Simulation summary

| Crystal | experiment | Theory | Mean atomic volume [Å³ per atom] |
|---|---|---|---|
| hexagonal dinickel phosphide | volume 11.17 Å³/atom (diffraction) | HSE06 | 10.7 |